Computed values

In experiments on Ag (Fm-3m), the volume is 17.06 Å³/atom (diffraction). GFN1-xTB (tight binding) gives Ag (Fm-3m) an average volume per atom of 18.9 A^3/atom. PET-MAD-S 1.6+D3(BJ) (machine-learned potential) gives Sn4Se3S5 (Cm) (+2.25% biaxial strain in the (001) plane) an average volume per atom of 24.7 A^3/atom. PBE gives ordered Mg0.5Zn0.5SnO3 (R3) (+2% biaxial strain in the (11-20) plane) an average volume per atom of 12.1 A^3/atom. rev-vdW-DF2 predicts that CuBiH4 (Cmmm) (at 8 GPa) has an average volume per atom of 10.0 A^3/atom. PBEsol gives NbMoN2 (P-3m1) (+1% biaxial strain in the (10-10) plane) an average volume per atom of 10.3 A^3/atom. r²SCAN gives cubic perovskite CsSnBr3 an average volume per atom of 39.9 A^3/atom. r²SCAN gives GaInSiGeO7 (P1) an average volume per atom of 11.4 A^3/atom. RPBE predicts that MgO2 (I4_1/amd) has an average volume per atom of 13.4 A^3/atom. SevenNet-l3i5+D3(BJ) (machine-learned potential) gives ordered W0.5Mo0.5S1.5Se0.5 (P3m1) (-1.5% biaxial strain in the (0001) plane) an average volume per atom of 17.6 A^3/atom. Experiment gives unstrained FeAl (Pm-3m) a volume of 12.32 Å³/atom (diffraction). r²SCAN gives FeAl (Pm-3m) (+2.4% biaxial strain in the (001) plane) (remark: doubtful) an average volume per atom of 11.8 A^3/atom. r²SCAN+D3(BJ) predicts that ordered Hf0.75Zr0.25Se2 (P-1) has an average volume per atom of 25.2 A^3/atom. PBE gives GaBAs2 (P3m1) an average volume per atom of 18.6 A^3/atom. SevenNet-l3i5 (machine-learned potential) gives CoCuAl2 (Cmmm) an average volume per atom of 14.6 A^3/atom. SCAN predicts that Ti2MoN3 (P-3m1) (at 10 GPa) has an average volume per atom of 9.4 A^3/atom. PET-MAD-S 1.6 (machine-learned potential) predicts that InAlNSb (R3m) has an average volume per atom of 21.6 A^3/atom. PBE gives In2Ga5P7 (R3m) an average volume per atom of 22.4 A^3/atom. PBE+D3(BJ) predicts that BiSbSe2I2 (Pmn2_1) has an average volume per atom of 31.3 A^3/atom. In experiments on unstrained InS (Pnnm), the volume is 23.29 Å³/atom (diffraction). PET-OMat-S (machine-learned potential) predicts that InS (I4/mcm) (+0.75% uniaxial strain along [110]) has an average volume per atom of 26.4 A^3/atom. Measurements on ZrGeO4 (I41/a) find a volume of 10.41 Å³/atom (diffraction). PBE predicts that ZrGeO4 (Cmmm) has an average volume per atom of 11.4 A^3/atom. SevenNet-l3i5 (machine-learned potential) predicts that ordered AgAl0.5Ga0.5Se2 (I-42m) has an average volume per atom of 25.5 A^3/atom. PET-OMAD-S+D3(BJ) (machine-learned potential) predicts that ordered NbAs0.5P0.5 (Pc) (at 12 GPa) has an average volume per atom of 14.9 A^3/atom. PBE predicts that ordered W0.75Mo0.25 (P2/m) (-0.8% biaxial strain in the (100) plane) has an average volume per atom of 15.9 A^3/atom. PBEsol gives HfZr3Ti2N6 (Amm2) an average volume per atom of 11.1 A^3/atom. PBEsol gives InHF2 (P4/mmm) (-1.6% biaxial strain in the (001) plane) an average volume per atom of 15.8 A^3/atom. rev-vdW-DF2 gives ordered Ge0.25Sn0.75O (Cm) (at 2 GPa) an average volume per atom of 16.1 A^3/atom. PET-OMAD-S+D3(BJ) (machine-learned potential) gives ordered Sc0.375In0.25Al0.375N (C2/m) (C2/m order with 67% unlike pairs) an average volume per atom of 10.3 A^3/atom. In experiments on unstrained YAlO3 (P63/mmc), the volume is 12.34 Å³/atom (diffraction). PET-OMat-S (machine-learned potential) gives YAP (YAlO3) (-1% uniaxial strain along [001]) an average volume per atom of 10.4 A^3/atom. In experiments on Ni2In (P63/mmc), the volume is 12.97 Å³/atom (diffraction). r²SCAN predicts that hexagonal Ni2In (P6_3/mmc) has an average volume per atom of 13.7 A^3/atom. PBE gives ordered YScAl0.5In1.5N4 (P2) (-1.5% uniaxial strain along [001]) an average volume per atom of 12.5 A^3/atom. PBE+D3(BJ) predicts that Ba2SrSnH8 (P4mm) has an average volume per atom of 15.3 A^3/atom. In experiments on ThGa2 (I41/amd), the volume is 22.10 Å³/atom (diffraction). AM05 gives ThGa2 (I4_1/amd) an average volume per atom of 21.5 A^3/atom. MACE-MPA-0 (machine-learned potential) gives ordered Hf0.75Zr0.25O2 (I-42m) (-2% uniaxial strain along [001]) an average volume per atom of 11.2 A^3/atom.